{"formula": "AlS2CN", "sg": "P2_1/m", "xc": "DFT-LDA", "theoretical smallest valence-to-conduction band separation at the same k-point [eV]": 2.36}
{"formula": "o-P2O5", "xc": "r²SCAN", "volume per atom [Å³ per atom]": 13, "measured": "volume = 12.45 Å³/atom (diffraction)"}